Calculated properties

formula & symmetry & case & experiment & functional & result \\
\hline
S4 Sn2 Te2 Zr1 & P-3m1 & -2.25% uniaxial strain along [11-20], other dimensions held & - & LDA & density of states within about 0.2 eV of the Fermi energy 0.320 states/eV per atom \\
Pd-Sn compound PdSn$_{4}$ & Ccce & - & volume = 23.55 Å³/atom (diffraction) & PBEsol & volume per atom 23.4 Å^3/atom \\
thallium antimonide (TlSb$_{2}$) & P6/mmm & - & - & MACE-MPA-0 (machine-learned potential) & lowest zone-centre optic mode frequency (negative when imaginary) 22.74 1/cm \\
Co-Fe compound CoFe$_{7}$ & Fm-3m & - & - & MEAM (force field) & volume per atom 11.7 Å^3/atom \\